DFT results

monoclinic barium yttrium zirconium oxide (Ba2YZrO6) (C2/m, no. 12), +2.25% biaxial strain in the (010) plane, other dimensions held; r2SCAN; reflectance (589 nm) 6.489 %; real part of the complex refractive index at 589 nm 1.681; optical extinction coefficient at a wavelength of 589 nm 0.047; real part of the complex refractive index at 193 nm 2.546; optical extinction coefficient at a wavelength of 193 nm 0.962
cubic calcium fluoride (CaF2) (Fm-3m, no. 225), +0.5% uniaxial strain along [111]; WC; theoretical lowest direct band-gap energy E_dir 7.422 eV [experimental value: unstrained CaF2 (fluorite, Fm-3m): smallest direct gap 11.7 eV (single crystal, Γ15-Γ1 interband transition, above exciton peak, reflection spectra)]
Zr6NiIn2 (P-62m); SevenNet-l3i5 (machine-learned potential); atomic volume 21.8 Å³/atom
monoclinic lithium lutetium niobium oxide (LiLu2NbO6) (P2_1/c, no. 14), +1.6% biaxial strain in the (010) plane, other dimensions held; r2SCAN; strain energy 3.997 meV per atom; average in-plane stress (σxx + σyy)/2 (tensile > 0) 3.343 GPa
tetragonal mercury tantalum oxide (HgTa2O6) (P4_2/mnm, no. 136); HSE06; ΔHf -2.34 eV atom⁻¹
hexagonal Hf2CAs (P6_3/mmc, no. 194); HSE06; density of states N(E) averaged over approximately EF ± 0.2 eV 0.370 states/eV per atom
tetragonal magnesium copper aluminum telluride (Mg2CuAlTe4) (I-42m, no. 121); PBEsol; atomic volume 30.0 Å³/atom
tetragonal tin platinum sulfide (SnPtS4) (P-4m2, no. 115), +3% uniaxial strain along [001]; r2SCAN; atomic volume 22.4 Å³/atom
LaTa2Si2C (P4/mmm); rVV10; theoretical energy gap 0.00 eV
orthorhombic molybdenum tungsten germanide (MoWGe4) (Cmmm, no. 65), at 8 GPa; r2SCAN; maximum distance from W to its first-shell neighbors 2.728 Å; volumetric strain -3.898 %
Cu2Ge2PBi3 (C2); r2SCAN; ΔHf 0.16 eV atom⁻¹
TlMnF3 (Pm-3m), -2% uniaxial strain along [001]; LDA+U; highest spin magnetic moment among all atomic sites 4.511 Bohr magnetons [experimental value: unstrained TlMnF3 (Pm-3m): ordered moment 4.9 μB (for Mn, neutron powder diffraction)]
tetragonal intermetallic ErNiGa5 (P4/mmm, no. 123), on the lattice of ScNiGa5; PBEsol; magnetic moment per atom 0.33 μ_B/atom
tetragonal As2O2Te (I4/mmm, no. 139); r2SCAN (remark: without LO-TO splitting); highest phonon wavenumber at q = 0 (without LO–TO splitting) 381 cm^-1
tetragonal intermetallic ScPt2Cd (P4/mmm, no. 123); TM; atomic volume 17.1 Å³/atom
cubic intermetallic Ta3Os (Pm-3n, no. 223); MS2; density of states N(E) averaged over approximately EF ± 0.2 eV 0.583 states/eV per atom